Hf3TiO8 (P-4m2), at 4 GPa by GGA-PBE → cell parameter a 3.539 Å, c 10.35 Å, crystallographic density D_x 9.116 g cm⁻³, mean NN distance 2.029 Å, shortest Hf nearest-neighbour distance 2.036 Å, distance from hafnium to the furthest atom in its first coordination sphere 2.047 Å
Sn6SiO8 (No. 186) by GGA-PBE → cell parameter a 7.405 Å, c 12.06 Å, crystallographic density D_x 5.036 g cm⁻³, mean NN distance 1.958 Å, shortest Sn nearest-neighbour distance 2.092 Å, distance from tin to the furthest atom in its first coordination sphere 2.114 Å; vs observed: a = 7.374, c = 11.96 Å (diffraction)
ordered Mg1.5Zn0.5SiO4 (No. 166), +1.6% equibiaxial strain in (0001) by GGA-PBE → cell parameter a 5.896 Å, c 13.91 Å, crystallographic density D_x 3.837 g cm⁻³, mean NN distance 1.805 Å, shortest Si nearest-neighbour distance 1.682 Å, distance from silicon to the furthest atom in its first coordination sphere 1.689 Å
ordered MoS0.5Te1.5 (No. 164) by rev-vdW-DF2 → cell parameter a 3.439 Å, c 27.34 Å, crystallographic density D_x 7.194 g cm⁻³, mean NN distance 2.632 Å
phoenicochroite (CrPb2O5), uniaxial [100] strain of +0.8% by r²SCAN → cell parameter a 14.11 Å, b-axis lattice constant 5.689 Å, c 7.163 Å, crystallographic density D_x 6.959 g cm⁻³, mean NN distance 1.890 Å, shortest Cr nearest-neighbour distance 1.640 Å; vs observed: CrPb2O5 (C2/m): a = 14.001, b = 5.675, c = 7.137 Å (on the paper's own axes); unstrained CrPb2O5 (phoenicochroite, C2/m): density 7.01 g/cm³
FePt3Ni2 (No. 10) by GGA-PBEsol → cell parameter a 7.732 Å, b-axis lattice constant 2.678 Å, c 8.051 Å, crystallographic density D_x 16.11 g cm⁻³, mean NN distance 2.609 Å, angle β between the conventional lattice vectors a and c 110.3 deg
ordered Ge0.25Si0.75O2 (No. 65), +3% equibiaxial strain in (001) by GGA-PBEsol → cell parameter a 6.163 Å, b-axis lattice constant 6.215 Å, c 5.395 Å, crystallographic density D_x 4.579 g cm⁻³, mean NN distance 1.777 Å, shortest Si nearest-neighbour distance 1.761 Å
anatase (TiO2), -1% equibiaxial strain in (110) by GGA-PBEsol → cell parameter a 3.775 Å, c 9.468 Å, crystallographic density D_x 3.932 g cm⁻³, mean NN distance 1.928 Å, shortest Ti nearest-neighbour distance 1.928 Å, distance from titanium to the furthest atom in its first coordination sphere 1.977 Å; vs observed: unstrained TiO2 (anatase, I41/amd): a = 3.8 Å (XRD), density 3.894 g/cm³ (298 K)
HfAu2 (No. 139), at 2 gigapascals by GGA-PBEsol → cell parameter a 3.505 Å, c 8.630 Å, crystallographic density D_x 17.93 g cm⁻³, mean NN distance 2.860 Å, shortest Hf nearest-neighbour distance 2.867 Å, distance from hafnium to the furthest atom in its first coordination sphere 2.870 Å; vs observed: HfAu2 (MoSi2 type, I4/mmm) at ambient pressure: a = 3.52 Å
CrVSe4 (No. 74), at 2 gigapascals by GGA-PBE → cell parameter a 6.752 Å, b-axis lattice constant 7.239 Å, c 9.713 Å, crystallographic density D_x 5.859 g cm⁻³, mean NN distance 2.484 Å, shortest Se nearest-neighbour distance 2.483 Å
SrAl2HfO6 (R32) by GGA-PBE → cell parameter a 5.317 Å, c 12.92 Å, crystallographic density D_x 6.553 g cm⁻³, mean NN distance 1.977 Å
IrPt3Ni4Si8 (No. 6), uniaxial [100] strain of -0.8% by GGA-PBEsol → cell parameter a 7.765 Å, b-axis lattice constant 3.504 Å, c 7.850 Å, crystallographic density D_x 9.653 g cm⁻³, mean NN distance 2.327 Å, shortest Si nearest-neighbour distance 2.261 Å
ZrSi2 (No. 63) by GGA-PBEsol → cell parameter a 3.673 Å, b-axis lattice constant 14.57 Å, c 3.659 Å, crystallographic density D_x 5.001 g cm⁻³, mean NN distance 2.566 Å, shortest Si nearest-neighbour distance 2.411 Å; vs observed: a = 3.706, b = 14.735, c = 3.672 Å (diffraction, on the paper's own axes), density 4.87 g/cm³ (orthorhombic)
double perovskite Sr2ZnWO6 (No. 14), uniaxial [010] strain of -0.75% by GGA-PBEsol → cell parameter a 5.622 Å, b-axis lattice constant 5.565 Å, c 9.718 Å, crystallographic density D_x 6.965 g cm⁻³, mean NN distance 2.057 Å, shortest W nearest-neighbour distance 1.924 Å; vs observed: Sr2ZnWO6 (P21/c): a = 5.63, b = 5.606 Å (powder X-ray diffraction, on the paper's own axes)
CdI2-type SnSe2, uniaxial [1-100] strain of -1.5% by PBE+D3(BJ) → cell parameter a 3.801 Å, c 6.045 Å, crystallographic density D_x 6.017 g cm⁻³, mean NN distance 2.714 Å, shortest Sn nearest-neighbour distance 2.714 Å, distance from tin to the furthest atom in its first coordination sphere 2.731 Å; vs observed: unstrained SnSe2 (P-3m1): a = 3.81, c = 6.14 Å (single crystal); unstrained SnSe2 (trigonal, P-3m1): density 6.01 g/cm³
NaZnHCl2 (Pmmm), at 10 GPa by GGA-PBE → cell parameter a 3.275 Å, b-axis lattice constant 3.351 Å, c 6.747 Å, crystallographic density D_x 3.594 g cm⁻³, mean NN distance 2.209 Å, shortest Zn nearest-neighbour distance 1.638 Å
low-temperature 2H-BaMnO3, uniaxial [0001] strain of +1% by GGA-PBEsol → cell parameter a 9.827 Å, c 4.941 Å, crystallographic density D_x 5.793 g cm⁻³, mean NN distance 2.071 Å, shortest Ba nearest-neighbour distance 2.763 Å, distance from barium to the furthest atom in its first coordination sphere 2.877 Å; vs observed: unstrained BaMnO3 (P63cm): a = 9.847, c = 4.808 Å (diffraction); unstrained BaMnO3 (β, hexagonal, P63/mmc): density 6.07 g/cm³ (pycnometry)
ordered CdS0.25Se0.75 (No. 8), uniaxial [010] strain of +3% by GGA-PBEsol → cell parameter a 15.55 Å, b-axis lattice constant 4.379 Å, c 7.249 Å, crystallographic density D_x 5.461 g cm⁻³, mean NN distance 2.581 Å, shortest Cd nearest-neighbour distance 2.535 Å
perovskite-type RbNbO3 (No. 38) by GGA-PBEsol → cell parameter a 3.985 Å, b-axis lattice constant 5.793 Å, c 5.820 Å, crystallographic density D_x 5.595 g cm⁻³, mean NN distance 2.081 Å; vs observed: a = 3.991, b = 5.822, c = 5.864 Å (300 K, diffraction, on the paper's own axes)
Zn7SSe6 (No. 44), uniaxial [100] strain of +2.4% by GGA-PBEsol → cell parameter a 4.054 Å, b-axis lattice constant 27.73 Å, c 5.510 Å, crystallographic density D_x 5.165 g cm⁻³, mean NN distance 2.410 Å, shortest S nearest-neighbour distance 2.332 Å
HfVMn (Imma), +1% uniaxial strain along [001] by GGA-PBE → cell parameter a 5.021 Å, b-axis lattice constant 5.112 Å, c 7.126 Å, crystallographic density D_x 10.33 g cm⁻³, mean NN distance 2.658 Å, shortest Hf nearest-neighbour distance 2.936 Å
ordered WS0.75SeTe0.25 (No. 8), uniaxial [010] strain of -0.8% by r2SCAN+D3(BJ) → cell parameter a 26.82 Å, b-axis lattice constant 3.251 Å, c 5.673 Å, crystallographic density D_x 8.753 g cm⁻³, mean NN distance 2.472 Å, shortest Te nearest-neighbour distance 2.695 Å
Co2SSb2O (Pm), -0.75% biaxial strain in the (010) plane by GGA-PBE → cell parameter a 4.665 Å, b-axis lattice constant 3.592 Å, c 5.678 Å, crystallographic density D_x 7.146 g cm⁻³, mean NN distance 2.209 Å, shortest S nearest-neighbour distance 2.200 Å
HfW2MoN4 (No. 164) by r²SCAN → cell parameter a 2.884 Å, c 11.60 Å, crystallographic density D_x 13.87 g cm⁻³, mean NN distance 2.198 Å, shortest Hf nearest-neighbour distance 2.261 Å, distance from hafnium to the furthest atom in its first coordination sphere 2.261 Å